| crystal | symmetry | case | method | calculated band gap E_g [eV] | expt. |
|---|---|---|---|---|---|
| Ba2GaVO6 | Fm-3m | - | PBE0 | 3.6 | - |
| PbBrI | R3m | sheet, 3 layers | HSE06@PBE | 3.1 | - |
| Cu2HgZn | Pmmm | (110) surface, 8.6 Å film | PBEsol | 0.0 | - |
| thortveitite-type V₂Cd₂O₇ | - | (110)-oriented surface, 11.1 Å film | PBE | 2.6 | - |
| AlNi | Pmmn | - | PBE | 0.0 | AlNi (CsCl structure, Pm-3m): band gap = 0 eV (metallic, no gap) |
| NbCsF₆ | R3̄ | (112̄0)-oriented surface, 12.0 Å film | PBEsol | 5.4 | - |
| ordered Zn₀.₇₅Cd₀.₂₅Cl₂ | R3̄m | isolated sheet, 2 layers | HSE06@PBE | 5.6 | - |
| CuPt-ordered InGaP2 | R3m | - | HSE06 | 1.4 | band gap = 1.8 eV (CuPt-ordered, 298 K, approximate, spontaneously ordered sample) |
| Ru₂HfSc | P4/mmm | (110)-oriented surface, 6.8 Å film | PBEsol | 0.0 | - |
| ordered TiNCl₀.₅Br₀.₅ | Pmm2 | isolated sheet, 1 layer | LDA | 0.5 | - |
| PbSb₂Te₄ | R3̄m | isolated sheet, 1 layer | r2SCAN+rVV10 | 1.0 | - |
| InGaAlAs3 | Imm2 | - | PBEsol | 0.5 | - |
| ordered GaTe₀.₅Se₀.₅ | R3m | - | PBEsol+D3 | 0.2 | GaTe0.5Se0.5 (alloy, monoclinic, C2/m): band gap = 1.8 eV (nanostructure, photoluminescence) |
| ordered Ga₀.₇₅Al₀.₂₅As₀.₇₅Sb₀.₂₅ | P3m1 | (112̄0)-oriented surface, 6.2 Å film | PBE | 0.6 | - |
| ZnO | - | (101̄0)-oriented surface, 8.5 Å film | HSE06@PBE | 2.6 | bulk ZnO (P63mc): band gap = 3.2 eV (bulk) |
| 1T-HfSe₂ | P3̄m1 | isolated sheet, 4 layers | HSE06@PBE | 1.1 | bulk HfSe2 (CdI2 type, P-3m1): band gap = 1.13 eV (indirect, optical absorption) |
| NiSi2 | P-3m1 | (0001) surface, 21.2 Å film | revPBE | 0.0 | - |
| SnTiS₄ | Imma | (110)-oriented surface, 10.2 Å film | r2SCAN | 1.1 | - |
| wolframite-type TaScO₄ | - | (001)-oriented surface, 10.1 Å film | HSE03 | 4.6 | - |
| SiH | P-3m1 | sheet, 4 layers | LDA (VWN) | 1.9 | - |
| InS | P63/mmc | sheet, 4 layers | PBE0@PBE | 2.4 | bulk InS (β, orthorhombic, Pnnm): band gap = 2.07 eV (indirect) |
| ordered Mg₀.₅Cd₀.₅Te | P3m1 | - | HSE06@PBE | 2.1 | - |
| tetragonal HfO₂ | - | - | BLYP | 4.7 | HfO2 (phase not stated): band gap = 5.68 eV |
| Y₃C₂Br | P3̄m1 | (112̄0)-oriented surface, 7.2 Å film | HSE06@PBE | 1.1 | - |